DFT results

layered hexagonal AlN, P63/mmc starting geometry | PBE0@PBE | computed direct gap E_g,dir: 5.337 eV; vs observed: AlN (F-43m): smallest direct gap 5.93 eV (film, spectroscopic ellipsometry)
wurtzite InP (P63mc) | r2SCAN meta-GGA | computed direct gap E_g,dir: 1.111 eV; vs observed: InP (P63mc): band gap 1.42 eV (nanostructure, 300 K, photoluminescence)
MgGeN2 (P2_1/c, no. 14), -1% equibiaxial strain in (010) | HSE06 hybrid DFT | computed direct gap E_g,dir: 3.783 eV; vs observed: MgGeN2 (Pna21): band gap 4.28 eV (film, optical transmittance)
AgVO3 (Fd-3m) | PW91 | computed direct gap E_g,dir: 1.011 eV
stishovite (SiO2) (P42/mnm), -1.2% uniaxial strain along [110] | HSE06@PBE | computed direct gap E_g,dir: 7.631 eV; vs observed: unstrained SiO2 (P42/mnm): optical gap 8.75 eV (single crystal, 290 K, optical absorption threshold)
B2PAs (P-4m2, no. 115) | GW (G0W0@PBE) | computed direct gap E_g,dir: 1.927 eV
CsCaH3 (Pm-3m, no. 221), +2% equibiaxial strain in (111) | HSE06@PBE | computed direct gap E_g,dir: 4.219 eV
SnTi3N4Cl4 (Cmm2, no. 35) | vdW-DF-cx | computed direct gap E_g,dir: 1.151 eV
orthorhombic V2O5 (Pmmn, no. 59) | r2SCANh | computed direct gap E_g,dir: 3.210 eV; vs observed: smallest direct gap 2.3 eV (powder, diffuse reflectance)
Rb2PtH4 (I4/mmm, no. 139), lattice fixed to that of K2PtH4 | DFT (PBE) | computed direct gap E_g,dir: 2.798 eV
InZnSiN3 (Cc, no. 9) | DFT (PBE) | computed direct gap E_g,dir: 1.921 eV
MgZnAsF (P3m1, no. 156), at p = 4 GPa | HSE06@PBE | computed direct gap E_g,dir: 2.027 eV
tetragonal BiOCl | GW (G0W0@PBE) | computed direct gap E_g,dir: 3.760 eV; vs observed: smallest direct gap 3.5 eV (298 K, optical absorption)
Ba3SrSn4O12 (Pmm2, no. 25) | HSE06@PBE | computed direct gap E_g,dir: 2.749 eV
CdS (P6_3mc, no. 186) | r2SCAN meta-GGA | computed direct gap E_g,dir: 1.458 eV; vs observed: CdS (sphalerite, F-43m): band gap 2.42 eV (298 K)
Ca2TiZrO6 (P4/mcc, no. 124) | r2SCAN meta-GGA | computed direct gap E_g,dir: 3.289 eV
TlGaS2 (P-6m2, no. 187) | HSE06@PBE | computed direct gap E_g,dir: 1.105 eV; vs observed: TlGaS2 (monoclinic, C2/c): smallest direct gap 2.62 eV (single crystal, low temperature, exciton peak plus estimated exciton binding energy, exciton absorption)
GeSiO4 (I-4, no. 82), ε_[001] = +1%, uniaxial | vdW-DF-cx | computed direct gap E_g,dir: 4.848 eV
MgZnO2 (P-4m2, no. 115) | HSE06@PBE | computed direct gap E_g,dir: 3.867 eV; vs observed: MgZnO2 (alloy, P63mc): band gap 4.5 eV (film)
Sn2S3Te (R-3m, no. 166), ε_[11-20] = -2%, uniaxial | HSE03 (remark: doubtful: the step to a band edge, which was taken from another method's bands, may not hold here) | computed direct gap E_g,dir: 0.464 eV
Al4PBi2Sb (Pmm2, no. 25) | DFT (PBE) | computed direct gap E_g,dir: 0.298 eV
WMoS4 (P-6m2, no. 187), ε_[1-100] = -1%, uniaxial | PBE0@PBE | computed direct gap E_g,dir: 2.977 eV; vs observed: unstrained WMoS4 (alloy, P63/mmc): smallest direct gap 1.85 eV (photoluminescence)
Li4AsCl (R-3m) | DFT (PBEsol) | computed direct gap E_g,dir: 0.335 eV
MgZnF4 (Cmmm) | r2SCAN meta-GGA | computed direct gap E_g,dir: 5.841 eV